| Compound | Symmetry | Method | Volume per atom [Å³ per atom] | measured |
|---|---|---|---|---|
| zinc monoarsenide | Pbca, no. 61 | DFT-r2SCAN | 19.4 | volume = 19.49 Å³/atom (300 K, diffraction) |
| alpha-terbium(III) sulfide | - | DFT-r2SCAN | 21.8 | - |